First-principles data

GaAsS2Se2 (space group Pm, No. 6) by PBE+D3(BJ) → mean distance from the As site to its 6 nearest neighbours 2.512 Å
Al2TaPO8 (space group P2, No. 3) by PET-OMAD-S (machine-learned potential) → bulk modulus 236 GPa
CdZn2S2Te (space group P3m1) by PBEsol+D3(BJ) → theoretical band gap 0.00 eV
La2NiSiS6 (space group P4/mmm, No. 123), at a pressure of 15 GPa by PBEsol → volume 16.5 Å³ per atom
Ru2Rh (space group Cmcm) by PBEsol → volume 13.4 Å³ per atom
Cd2ZnS2Se (space group P3m1, No. 156) by PET-OMAD-S (machine-learned potential) → bulk modulus 60 GPa
Y3ReO8 (space group Cmcm, No. 63) by MACE-MPA-0 (machine-learned potential) → volume 12.7 Å³ per atom [measured: Y3ReO8 (P21/c): volume 12.09 Å³/atom (diffraction)]
CsLiAu2Cl6 (space group I-4m2, No. 119), at a pressure of 3 GPa by r2SCAN → volume 26.0 Å³ per atom
alpha-cristobalite silica by r2SCAN+D4 → volume 13.7 Å³ per atom [measured: volume 14.27 Å³/atom (diffraction)]
HfNbTi2O8 (space group P422), -2.4% biaxial strain in the (100) plane by PBEsol → net moment 0.08 μB per atom
Pd2Ni7Sn3 (space group P3m1, No. 156) by PBEsol → energy of formation -0.22 eV per atom
Mo4SeS (space group P3m1, No. 156) by LDA → density of states within about 0.4 eV of the Fermi level 0.834 states/eV per atom
Li4WO4 (space group I4/m, No. 87) by MS2 (remark: doubtful: it includes the strain energy of another functional's geometry) → energy of formation -2.03 eV per atom
TiNbN2 (space group C2/m, No. 12), (001)-plane biaxial strain: -1% by MACE-MPA-0 (machine-learned potential) → volume 10.1 Å³ per atom
magnesium orthogermanate (Mg2GeO4) (space group P-3m1, No. 164) by r2SCAN (remark: without LO-TO splitting) → top optical phonon 802 cm⁻¹ [measured: Mg2GeO4 (Fd-3m): highest zone-centre phonon 777 cm⁻¹ (powder, Raman)]
CoRu2O4 (space group Fd-3m, No. 227) by WC (remark: doubtful) → density of states within about 0.4 eV of the Fermi level 1.341 states/eV per atom